K2TeOF4 in Cmcm / r2SCAN+D3(BJ) / calculated band gap: 5.45 eV
CdO in F-43m / B3LYP / calculated direct gap E$_g$,dir: 1.162 eV [experiment: CdO (Fm-3m): smallest direct gap = 2.2 eV]
ordered Sn$_{0.2}$Si$_{0.8}$C in #119, (100)-plane biaxial strain: +1.5% / DFT-LDA / effective mass of electrons: 0.30 m_e
ordered CaBr$_{1.5}$Cl$_{0.5}$ in #6, under uniaxial strain of -1.2% in the [001] direction / DFT (r2SCAN) (remark: doubtful) / orientationally averaged effective hole mass (harmonic average): 1.460 m_e
Al3InN4 in Pm-3m, at 9 GPa / PET-OMAD-S (machine-learned potential) / volume per atom: 9.3 Å3/atom
γ-ClCu, +2% strain along [001], no Poisson relaxation / MACE-MPA-0 (machine-learned potential) (remark: without LO-TO splitting) / maximum zone-center phonon frequency (no LO-TO splitting): 136 cm⁻¹ [experiment: unstrained ClCu (F-43m): highest zone-centre phonon = 166 cm⁻¹ (4.2 K, inelastic neutron scattering)]
PbHgSSe in Pmm2 / DFT-LDA (remark: doubtful: it includes the strain energy of another functional's geometry) / formation energy per atom: -0.38 eV atom⁻¹
RbOs2O6 in Fd-3m, +3% uniaxial strain along [001] / DFT (PBEsol) / volume per atom: 14.7 Å3/atom [experiment: unstrained RbOs2O6 (Fd-3m): volume = 14.37 Å³/atom (300 K, diffraction)]
Cu$_2$Ga$_2$HfO$_8$Sn in #44, with the lattice vectors of Cu$_2$In$_2$HfSnO$_8$ / DFT (r2SCAN) / magnetic moment per atom: 0.03 μB per atom
ZrNb3O8 in Cmmm / DFT (PBE) / formation energy per atom: -2.68 eV atom⁻¹
GaN$_2$Y in #156, (0001)-plane biaxial strain: -1.2% / DFT (PBE) / volume per atom: 15.1 Å3/atom
Gd$_2$Ir$_3$Zr$_3$ in #193 / PBE+U / unit cell dimension a: 8.122 Å / unit-cell parameter c: 5.944 Å
ordered PbS$_{0.5}$Se$_{0.5}$, two-dimensional structure / DFT (PBE) (remark: doubtful) / ionization potential (IP): 4.54 eV
ordered Si$_{0.5}$Ge$_{2.5}$N$_4$ in #6 / DFT (PBEsol) / calculated band gap: 2.37 eV
ordered Hf$_{0.25}$Zr$_{0.75}$O$_2$ in #25, (100)-plane biaxial strain: +0.8% / DFT (PBE) (remark: doubtful) / orientationally averaged effective hole mass (harmonic average): 1.251 m_e
tetragonal WSi2 in I4/mmm, -1.5% biaxial strain in the (001) plane / PET-OMat-S (machine-learned potential) / volume per atom: 13.4 Å3/atom [experiment: unstrained WSi2 (I4/mmm): volume = 13.48 Å³/atom (diffraction)]
TaTe$_8$W$_3$ in #44 / r2SCAN+rVV10 (remark: doubtful) / D(E) averaged from about 0.4 eV below to about 0.4 eV above E$_F$: 0.268 states/eV per atom
Zn2SnGeO6 in R3, +1.5% uniaxial strain along [0001] / rigid-ion Morse (force field) / volume per atom: 10.3 Å3/atom
Si$_2$TaZr in #65 / DFT (PBEsol) / mean magnitude of the group velocity on the Fermi surface: 5.035 10⁵ m/s
MnP-type NiSi in #62, (001)-plane biaxial strain: -0.8% / DFT (PBEsol) / longest center-to-vertex distance in the Si coordination polyhedron: 2.645 Å / relative change in the (001) interplanar spacing: 0.818 %
AlGaHgS$_4$ in #3, applied [010]–[100] shear of +1.5% / DFT (PBEsol) / energy relative to the unstrained structure: 0.509 meV/atom / stress in shear: 0.493 GPa
rock-salt SnTe, (001)-plane biaxial strain: -1.5% / DFT (r2SCAN) / volume per atom: 31.4 Å3/atom [experiment: unstrained SnTe (Fm-3m): volume = 31.55 Å³/atom (diffraction)]
I$_4$PbSn in #10 / PBE0 / calculated band gap: 3.27 eV
Al$_2$As$_3$Ga in #63 / r2SCAN+rVV10 / D(E) averaged from about 0.4 eV below to about 0.4 eV above E$_F$: 0.306 states/eV per atom